Computed values

Q: What does DFT-PBEsol give for tetragonal Au2Ag2Ga (space group P4/mbm) (-3% uniaxial deformation along [110], cell otherwise fixed)?
A: The density of states within about 0.2 eV of the Fermi level is 0.319 states/eV per atom and the uniaxial stress, positive in tension is -5.759 GPa.

Q: What does LAK give for tetragonal TaPd (space group P4/nmm) (uniaxial [100] strain of -1%)?
A: The density of states within about 0.2 eV of the Fermi level is 0.454 states/eV per atom and the mean Fermi velocity is 5.051 10⁵ m/s.

Q: What does WC give for hexagonal CdMoN2 (space group P6_3mc)?
A: The density of states within about 0.2 eV of the Fermi level is 0.154 states/eV per atom.

Q: What does DFT (LDA) give for hexagonal UFeGa (space group P-62m)?
A: The density of states within about 0.2 eV of the Fermi level is 1.709 states/eV per atom and the largest spin moment on one atom is 0.000 μB.

Task: estimate the DFT-PBEsol result for tetragonal BaMgIn3 (space group I-4m2) (at p = 2 GPa).
Answer: density of states within about 0.2 eV of the Fermi level 0.309 states/eV per atom

Q: What does DFT-PBEsol give for C15 HfW2?
A: The density of states within about 0.2 eV of the Fermi level is 0.443 states/eV per atom.

Q: What does DFT-PBEsol give for orthorhombic WCu5 (space group Amm2) ((100) biaxial strain, ε = -3%)?
A: The density of states within about 0.2 eV of the Fermi level is 0.532 states/eV per atom, the energy relative to the unstrained cell is 28.29 meV/atom and the mean in-plane stress, positive in tension is -13.04 GPa.

Task: estimate the rSCAN result for monoclinic AgCu2Al (space group Pm) (uniaxial [010] strain of +2.4%).
Answer: density of states within about 0.2 eV of the Fermi level 0.261 states/eV per atom

Q: What does TM give for orthorhombic ScAuGa (space group Imm2)?
A: The density of states within about 0.2 eV of the Fermi level is 0.407 states/eV per atom.

Task: estimate the DFT (LDA) result for tetragonal TiV2Cu (space group P4mm) (in the unit cell of TiNb2Cu).
Answer: density of states within about 0.2 eV of the Fermi level 1.427 states/eV per atom and mean Fermi velocity 2.013 10⁵ m/s

Q: What does optB86b-vdW give for trigonal Cu2Ag7 (space group P-31m)?
A: The density of states within about 0.2 eV of the Fermi level is 0.243 states/eV per atom.

Q: What does DFT-r2SCAN give for orthorhombic Cr2Ir3Pt3 (space group Fmmm) (in the unit cell of Cr2Co3Ir3)?
A: The density of states within about 0.2 eV of the Fermi level is 0.755 states/eV per atom, the spin polarisation near the Fermi level is 57.42 % and the largest spin moment on one atom is 2.482 μB.

Task: estimate the DFT (LDA) result for K2ZrTaN6 (space group Fm-3m).
Answer: density of states within about 0.2 eV of the Fermi level 1.165 states/eV per atom

Task: estimate the DFT-PBEsol result for D022 Mn3Ga (space group I4/mmm) (at 4 GPa).
Answer: density of states within about 0.2 eV of the Fermi level 1.100 states/eV per atom, mean Fermi velocity 1.977 10⁵ m/s, spin polarisation near the Fermi level 38.41 %, largest spin moment on one atom 1.830 μB and enthalpy relative to the P63/mmc structure -6.05 meV/atom
As measured, Mn3Ga (I4/mmm) at ambient pressure has an ordered moment of 2 μB (powder, for Mn, neutron diffraction).

Q: What does DFT-PBEsol give for tetragonal Ti2VW3 (space group P4/mmm)?
A: The density of states within about 0.2 eV of the Fermi level is 1.379 states/eV per atom, the shear modulus (Hill average) is 49.28 GPa, the Young's modulus (Hill average) is 137.5 GPa, the elastic constant C11 is 301.6 GPa, the elastic constant C12 is 186.2 GPa and the elastic constant C13 is 173.6 GPa.

Q: What does DFT-PBEsol give for rhombohedral LuNi4Ga2Al (space group R-3m) ((10-10) biaxial strain, ε = +0.5%)?
A: The density of states within about 0.2 eV of the Fermi level is 0.493 states/eV per atom, the energy relative to the unstrained cell is 0.388 meV/atom and the mean in-plane stress, positive in tension is 0.911 GPa.